Calculated properties

orthorhombic AgAl3 (Cmmm, No. 65)
functional: DFT-PBEsol
D(E) averaged from about 0.2 eV below to about 0.2 eV above EF: 0.355 states/eV per atom

cubic WS3 (tungsten trisulfide) (Pm-3m, No. 221)
functional: DFT (r2SCAN)
D(E) averaged from about 0.2 eV below to about 0.2 eV above EF: 0.590 states/eV per atom
Fermi velocity averaged over the Fermi surface: 5.558 10⁵ m/s

InPbSe2 (P4/mmm), on the lattice of InPbS2
functional: DFT (LDA)
D(E) averaged from about 0.2 eV below to about 0.2 eV above EF: 0.304 states/eV per atom
Fermi velocity averaged over the Fermi surface: 6.188 10⁵ m/s

trigonal CNTi4W2 (P-3m1, No. 164)
functional: DFT (r2SCAN)
D(E) averaged from about 0.2 eV below to about 0.2 eV above EF: 0.812 states/eV per atom

trigonal Zn3P2 (zinc phosphide) (P-3m1, No. 164)
functional: DFT-PBEsol
D(E) averaged from about 0.2 eV below to about 0.2 eV above EF: 0.202 states/eV per atom

cubic CoHfNiRu (F-43m, No. 216)
functional: DFT-PBEsol
D(E) averaged from about 0.2 eV below to about 0.2 eV above EF: 0.775 states/eV per atom
Fermi velocity averaged over the Fermi surface: 1.853 10⁵ m/s
spin polarization near EF: -65.92 %
maximum site-projected spin moment: 1.857 μ_B

rock-salt YS (Fm-3m)
functional: DFT-PBEsol
D(E) averaged from about 0.2 eV below to about 0.2 eV above EF: 0.442 states/eV per atom
Fermi velocity averaged over the Fermi surface: 8.966 10⁵ m/s
isotropic shear modulus μ (Hill approximation): 48.04 GPa
isotropic Young's modulus in the Voigt–Reuss–Hill (VRH) scheme: 125.0 GPa
stiffness matrix element C11: 259.6 GPa
stiffness matrix element C12: 27.45 GPa
lab value: shear modulus 48.88 GPa (single crystal, isotropic average of ultrasonic single-crystal elastic constants), Young's modulus 125.5 GPa (single crystal, isotropic average of ultrasonic single-crystal elastic constants), C11 250 GPa, C12 20 GPa

monoclinic Bi2Sb2SeTe5 (Cm, No. 8)
functional: DFT (r2SCAN)
remark: doubtful
D(E) averaged from about 0.2 eV below to about 0.2 eV above EF: 0.034 states/eV per atom

orthorhombic MoNb (Cmmm, No. 65)
functional: DFT-PBE
D(E) averaged from about 0.2 eV below to about 0.2 eV above EF: 0.631 states/eV per atom
Fermi velocity averaged over the Fermi surface: 7.460 10⁵ m/s

Cd3PAs (Cmme)
functional: DFT-PBEsol
D(E) averaged from about 0.2 eV below to about 0.2 eV above EF: 0.177 states/eV per atom

monoclinic Mo3W4 (C2/m, No. 12)
functional: DFT (r2SCAN)
D(E) averaged from about 0.2 eV below to about 0.2 eV above EF: 0.479 states/eV per atom

rhombohedral Co2Ga5Ru3 (R-3m, No. 166), (0001) in-plane biaxial strain of -1.5%
functional: DFT (r2SCAN)
remark: doubtful
D(E) averaged from about 0.2 eV below to about 0.2 eV above EF: 0.472 states/eV per atom

rhombohedral N5Nb2TaV2 (R3m, No. 160)
functional: DFT-PBEsol
D(E) averaged from about 0.2 eV below to about 0.2 eV above EF: 0.644 states/eV per atom

monoclinic Cr2MoN4Ti (P2/m, No. 10)
functional: WC
D(E) averaged from about 0.2 eV below to about 0.2 eV above EF: 0.494 states/eV per atom
spin polarization near EF: 24.98 %
maximum site-projected spin moment: 2.373 μ_B

GeSi3C (R3m), +3.6% biaxial strain in the (0001) plane
functional: GFN1-xTB (tight binding)
D(E) averaged from about 0.2 eV below to about 0.2 eV above EF: 0.079 states/eV per atom
elastic strain energy: 25.14 meV atom⁻¹
average in-plane normal stress (+ tensile, − compressive): 6.168 GPa

ZrNb7 (P2/m), -2.25% biaxial strain in the (100) plane, other dimensions held
functional: DFT-PBEsol
D(E) averaged from about 0.2 eV below to about 0.2 eV above EF: 1.477 states/eV per atom
average in-plane normal stress (+ tensile, − compressive): -8.689 GPa

tetragonal O6ReW (P4/mmm, No. 123)
functional: DFT-PBE
D(E) averaged from about 0.2 eV below to about 0.2 eV above EF: 0.169 states/eV per atom

trigonal CuGaS2 (copper gallium sulfide) (P3m1, No. 156), (10-10) in-plane biaxial strain of +1%
functional: DFT (LDA)
remark: doubtful: the average over energy may be far from the value at the Fermi level itself, and can even change the other way
D(E) averaged from about 0.2 eV below to about 0.2 eV above EF: 0.161 states/eV per atom

T-La2CuO4 (I4/mmm), +3.6% biaxial strain in the (110) plane
functional: DFT-PBEsol
D(E) averaged from about 0.2 eV below to about 0.2 eV above EF: 0.137 states/eV per atom
elastic strain energy: 23.12 meV atom⁻¹
average in-plane normal stress (+ tensile, − compressive): 7.639 GPa

rhombohedral CNTiV (R3m, No. 160)
functional: r2SCAN+rVV10
D(E) averaged from about 0.2 eV below to about 0.2 eV above EF: 0.397 states/eV per atom
Fermi velocity averaged over the Fermi surface: 4.507 10⁵ m/s

tetragonal CoPd2Si6 (I4/mmm, No. 139)
functional: DFT (r2SCAN)
D(E) averaged from about 0.2 eV below to about 0.2 eV above EF: 0.182 states/eV per atom

orthorhombic HfMo2TiW2 (Imm2, No. 44), (001) in-plane biaxial strain of +1%
functional: TPSS
D(E) averaged from about 0.2 eV below to about 0.2 eV above EF: 0.488 states/eV per atom

TiCo (P-6m2)
functional: WC
D(E) averaged from about 0.2 eV below to about 0.2 eV above EF: 1.384 states/eV per atom
Fermi velocity averaged over the Fermi surface: 2.209 10⁵ m/s

orthorhombic FeMn2Pd3 (Cmmm, No. 65)
functional: LAK
D(E) averaged from about 0.2 eV below to about 0.2 eV above EF: 0.471 states/eV per atom
spin polarization near EF: -47.21 %
maximum site-projected spin moment: 3.950 μ_B

Ti2ZrN3 (I4/mmm), on the lattice of Hf2ZrN3
functional: revTPSS
D(E) averaged from about 0.2 eV below to about 0.2 eV above EF: 0.430 states/eV per atom

trigonal NbSSe3W (P3m1, No. 156), +3% biaxial strain in (0001), no Poisson relaxation
functional: optB86b-vdW
D(E) averaged from about 0.2 eV below to about 0.2 eV above EF: 0.513 states/eV per atom

rhombohedral Co3Ni3Pt (R3m, No. 160)
functional: revPBE
D(E) averaged from about 0.2 eV below to about 0.2 eV above EF: 1.227 states/eV per atom
spin polarization near EF: -73.85 %
maximum site-projected spin moment: 1.710 μ_B

trigonal S2Se2VZr (P-3m1, No. 164), (0001) in-plane biaxial strain of -1.5%
functional: PBE+D3(BJ)
D(E) averaged from about 0.2 eV below to about 0.2 eV above EF: 0.411 states/eV per atom
spin polarization near EF: 54.39 %
maximum site-projected spin moment: 1.142 μ_B
elastic strain energy: 3.905 meV atom⁻¹
average in-plane normal stress (+ tensile, − compressive): -1.931 GPa

antiperovskite Sc3AlC (Pm-3m)
functional: WC
remark: doubtful
D(E) averaged from about 0.2 eV below to about 0.2 eV above EF: 0.216 states/eV per atom

Cu4As2Se (P-6m2)
functional: DFT-PBEsol
D(E) averaged from about 0.2 eV below to about 0.2 eV above EF: 0.550 states/eV per atom

AgSiF6 (P-1)
functional: DFT-PBEsol
D(E) averaged from about 0.2 eV below to about 0.2 eV above EF: 0.674 states/eV per atom

GaTa (Cmmm)
functional: rSCAN
D(E) averaged from about 0.2 eV below to about 0.2 eV above EF: 0.357 states/eV per atom
Fermi velocity averaged over the Fermi surface: 6.085 10⁵ m/s